Simulation summary

* Ru3Sb2 (ruthenium antimonide) (P-3m1, No. 164): MACE-MPA-0 (machine-learned potential) lowest zone-center optical phonon frequency (negative if imaginary) 109.8 cm⁻¹
* CdMg4SeTe4 (I4/mmm, No. 139), at a pressure of 4 GPa: DFT-PBEsol volume 23.4 A^3/atom
* CuS (F-43m): DFT-HSE06 (remark: doubtful: it relaxed to a cell whose proportions differ from the given one's by over 8%) volume 17.4 A^3/atom; vs observed: CuS (P63/mmc): volume 16.82 Å³/atom (55 K, diffraction)
* VCu3 intermetallic (I4/mmm, No. 139), lattice fixed to that of VNi3: DFT-PBEsol ω_p ∥ c 2.682 eV, directionally averaged resistivity–mean free path product 9.948 10⁻¹⁶ Ω m², in-plane ρλ product 8.525 10⁻¹⁶ Ω m², ρ × λ parallel to the c axis 14.93 10⁻¹⁶ Ω m²
* Ba2SrMn2O8 (barium strontium manganese oxide) (R-3m, No. 166), (0001) plane strained biaxially by +1.5%: DFT-HSE06 magnetic moment 0.31 μB per atom
* Cd4STe3 (Amm2, No. 38): DFT-PBEsol lowest zone-center optical phonon frequency (negative if imaginary) 25.58 cm⁻¹, orientation-averaged phonon thermal conductivity at 300 K 3.523 W m⁻¹ K⁻¹, isotopically pure lattice thermal conductivity κ_pure at 300 K, averaged over x, y and z 3.565 W m⁻¹ K⁻¹
* K5NaO2Po (P4/mmm, No. 123): DFT-r2SCAN ΔE_f -1.13 eV/atom
* ZrTiSnTe6 (zirconium titanium tin telluride) (P3m1, No. 156): HSE06+D3(BJ) ΔE_f -0.65 eV/atom
* Pb3Sn2S5 (lead tin sulfide) (R-3m, No. 166): DFT-r2SCAN volume 25.8 A^3/atom
* Cd7S2Te5 (R3m): DFT-r2SCAN lowest zone-center optical phonon frequency (negative if imaginary) 17.26 cm⁻¹, orientation-averaged phonon thermal conductivity at 300 K 3.237 W m⁻¹ K⁻¹, lattice thermal conductivity κ_⊥ (normal to c) at 300 K 3.338 W m⁻¹ K⁻¹, κ_L,c(300 K) 3.034 W m⁻¹ K⁻¹, isotopically pure lattice thermal conductivity κ_pure at 300 K, averaged over x, y and z 3.273 W m⁻¹ K⁻¹
* Rb4Li2BiSb (rubidium lithium bismuth antimonide) (Amm2, No. 38): rev-vdW-DF2 volume 41.2 A^3/atom
* HgSb2S2Cl2 (C2/m, No. 12), lattice fixed to that of HgSb2Se2Cl2: DFT-r2SCAN lowest zone-center optical phonon frequency (negative if imaginary) -59.33 cm⁻¹, mean electronic dielectric constant ε_∞ 6.484, long-wavelength index of refraction (isotropic average) 2.546
* Zn2CoSn intermetallic (P6_3/mmc, No. 194): DFT-r2SCAN (remark: without LO-TO splitting) highest-frequency Γ mode without LO–TO splitting 266 cm⁻¹
* LaRu2GeP (I4mm), -1% biaxial strain in the (001) plane: DFT-r2SCAN ε_⊥ (normal to the (001) plane) 1.159 %
* TiO3 (P63/mmc): DFT (LDA) volume 13.5 A^3/atom
* Na2MnSnS4 (sodium manganese tin sulfide) (I-4, No. 82), lattice fixed to that of Na2MnSnSe4: HSE12 largest single-site spin moment (m_max) 4.482 μB